DFT results

Within r2SCAN, NbAl4 (I4/mmm) is found to have a net magnetic moment μ of 0.00 μB/atom.
Cs2ThO3 (C2/m) was studied in HSE06, where its theoretical minimum direct energy gap equals 3.78 eV and its theoretical Eg^SOC equals 3.64 eV.
Na2NbSbO6 (Imma) was studied in r2SCAN, where its volume per atom equals 13.9 Å^3/atom.
Measurements on BaIF (P4/nmm) find a density of 5.45 g/cm³ (Eu-doped). Within r2SCAN+rVV10, matlockite-type BaIF (P4/nmm) is found to have a D_calc of 5.50 g cm⁻³, a decomposition energy ΔEd (compound minus competing phases) of -72 meV atom⁻¹ and a crystal binding energy relative to isolated atoms of 4.76 eV atom⁻¹.
PbFCl-type CaBrF was studied in r2SCAN+rVV10, where its D_calc equals 3.89 g cm⁻³ and its crystal binding energy relative to isolated atoms equals 4.86 eV atom⁻¹.
When K2V3O8 (P4bm) is measured, the optical gap is 0.5 eV (in the basal plane, ab-plane reflectance with Kramers-Kronig analysis). fresnoite-type K2V3O8 was studied in r2SCAN+rVV10, where its theoretical VBM–CBM gap equals 1.17 eV.
Within PBE, Dy3Au3Sb4 (I-43d) (remark: 4f moments left out) is found to have a net magnetic moment μ of 0.00 μB/atom.
GaVF3 (R3m) was studied in r2SCAN+U, where its D_calc equals 4.10 g cm⁻³ and its decomposition energy ΔEd (compound minus competing phases) equals 180 meV atom⁻¹.
K2MnSe4 (I-42d) was studied in a learned potential, harmonic, on a structure that the potential relaxed and DFT didn't, where its MLIP-predicted lowest ω_opt(Γ) (< 0 if imaginary) equals 26 cm-1, its highest Γ-point phonon frequency without LO-TO splitting (machine-learning potential) equals 278 cm-1, its phonon ω_min over cell-doubling q (ML potential, < 0 if imaginary) equals 15 cm-1, its imaginary soft-mode frequency from an ML potential (most negative value, 0 if none) equals 0 cm-1, its MLIP maximum phonon frequency equals 278 cm-1 and its average vibrational frequency calculated with a machine-learned force field equals 124 cm-1.
Within r2SCAN, CuGaCl4 (P-42c) is found to have a D_calc of 3.05 g cm⁻³, a decomposition energy ΔEd (compound minus competing phases) of -37 meV atom⁻¹ and a crystal binding energy relative to isolated atoms of 3.10 eV atom⁻¹.
Within HSE06, BaCeN2 (P6_3/mmc) is found to have a theoretical VBM–CBM gap of 1.51 eV.
Within r2SCAN, W6Co6As (R-3m) is found to have a theoretical VBM–CBM gap of 0.00 eV.
α-LiAlO2 was studied in PBE0, where its theoretical VBM–CBM gap equals 9.22 eV.
Within r2SCAN, LiVN2 (R3m) is found to have a net magnetic moment μ of 0.04 μB/atom.
Ni2CoTeO6 (R3) was studied in r2SCAN, where its formation energy equals -1.17 eV atom⁻¹.
Tl2MnSiSe4 (I-42m) was studied in r2SCAN, where its formation energy equals -0.66 eV atom⁻¹.
Within r2SCAN, Fe2AsSe3 (Pm) is found to have a theoretical VBM–CBM gap of 0.00 eV.
When SnSe (Pnma) is measured, the formation enthalpy is -88.7 kJ/mol (298.15 K). SnSe (P6_3mc) was studied in r2SCAN+rVV10, where its formation energy equals -0.42 eV atom⁻¹.
Within r2SCAN+rVV10, La2IrBr2 (P-3m1) is found to have a formation energy of -1.56 eV atom⁻¹.
Cu3CrF12 (C2/c) was studied in r2SCAN+U, where its largest local moment equals 2.10 Bohr magnetons, its magnetisation μ0M equals 0.00 T and its min(E_non-FM) − EFM equals -159 meV per magnetic atom.
Within a learned potential, on a structure that the potential relaxed and DFT didn't, LiRuZnIn (F-43m) is found to have a V_MLIP (MLIP-relaxed geometry, not DFT-relaxed) of 15.09 Å^3/atom, an energy of formation ΔEf from a machine-learned interatomic potential at the geometry optimized with that potential rather than DFT of -0.142 eV atom⁻¹ and a ΔE_MLIP vs. competing phases (MLIP-relaxed, not DFT-relaxed) of 77 meV atom⁻¹.
Mn3Os (P1) was studied in r2SCAN, where its volume per atom equals 14.5 Å^3/atom.
K2Ba4Nb2O9(O2) (P1) (no spin) was studied in r2SCAN, where its D_calc equals 4.99 g cm⁻³ and its crystal binding energy relative to isolated atoms equals 5.57 eV atom⁻¹.
half-Heusler LiCdP was studied in r2SCANh, where its formation energy equals -0.59 eV atom⁻¹.
Ni2MnMoO6 (R3) was studied in a learned potential, on a structure that the potential relaxed and DFT didn't, where its V_MLIP (MLIP-relaxed geometry, not DFT-relaxed) equals 10.41 Å^3/atom, its energy of formation ΔEf from a machine-learned interatomic potential at the geometry optimized with that potential rather than DFT equals -1.684 eV atom⁻¹ and its ΔE_MLIP vs. competing phases (MLIP-relaxed, not DFT-relaxed) equals 80 meV atom⁻¹.
BeB3O5F (Pc) was studied in the Bethe-Salpeter equation (on r2SCAN's bands), where its Eb^BSE (lowest singlet exciton) equals 1.047 eV, its energy of the first non-dark singlet exciton relative to the lowest singlet equals 0.000 meV and its singlet–triplet energy gap ΔEST equals 153.9 meV.
K2Mo3As3 (P-6m2) was studied in PBE, where its D_calc equals 4.82 g cm⁻³, its decomposition energy ΔEd (compound minus competing phases) equals -44 meV atom⁻¹, its crystal binding energy relative to isolated atoms equals 4.05 eV atom⁻¹ and its density of states at the Fermi level equals 0.48 per eV per atom.
Within r2SCAN+rVV10, B9O13Cl (C2) is found to have a D_calc of 2.45 g cm⁻³, a decomposition energy ΔEd (compound minus competing phases) of 10 meV atom⁻¹ and a crystal binding energy relative to isolated atoms of 6.62 eV atom⁻¹.
Experiment gives KAuO2 (Pmmm) a volume of 15.75 Å³/atom (diffraction). KAuO2 (Pmmm) was studied in r2SCAN, where its volume per atom equals 15.9 Å^3/atom.
Within HSE06, HfTa2O6F2 (Cmm2) is found to have a theoretical VBM–CBM gap of 4.67 eV.
Au3In3Sn4Bi2 (P3m1) was studied in r2SCAN, where its volume per atom equals 26.7 Å^3/atom.
ThNI (P4/nmm) was studied in r2SCAN+D4, where its D_calc equals 7.80 g cm⁻³ and its decomposition energy ΔEd (compound minus competing phases) equals -368 meV atom⁻¹.